Calculated properties

Nowotny–Juza lithium zinc phosphide by DFT (PBEsol) (remark: without LO-TO splitting) -> highest phonon wavenumber at q = 0 (without LO–TO splitting) 385 cm-1 [experiment: highest zone-centre phonon 363 cm⁻¹ (Raman scattering)]
alpha-LiAlO2 (R-3m), +2.25% shear strain between [0001] and [1-100] by DFT (PBEsol) -> average nearest-neighbour interatomic distance 1.951 Å, shortest Li–neighbor distance in the first coordination shell 2.066 Å, longest Li bond length in the first coordination shell 2.122 Å
tiemannite (mercury selenide), at p = 6 GPa by DFT (PBEsol) -> longitudinal sound velocity v_l (polycrystalline) 3.243 km s⁻¹, shear sound speed (polycrystalline) 1.026 km s⁻¹, Debye temperature from elastic constants 116.7 K [experiment: HgSe (F-43m) at ambient pressure: Debye temperature 151 K (from elastic constants, 10 MHz pulse-echo elastic constants)]
orthorhombic Si2CSn (#42), +2% [001] uniaxial strain, lateral dimensions fixed by PET-OMat-S (machine-learned potential) -> energy difference ΔE with respect to the unstrained lattice 4.020 meV per atom, uniaxial stress (+ tensile, − compressive) 3.376 GPa